DFT results

WZ indium phosphide, uniaxially strained by -1.6% along [1-100] by GW (G₀W₀@PBEsol) → calculated smallest direct gap 1.162 eV; vs measured: InP (P63mc): band gap = 1.42 eV (nanostructure, 300 K, photoluminescence)
ordered Zr0.5Hf0.5O2 (space group I-4m2), constrained to the ZrTiO4 lattice by GW (G₀W₀@PBE) → calculated smallest direct gap 6.301 eV
Ga2Al3Sb5 (space group R3m) by HSE → calculated smallest direct gap 1.411 eV
SbTiNbO6 (space group P-1), +1% biaxial strain in the (001) plane by PBEsol0 → calculated smallest direct gap 4.021 eV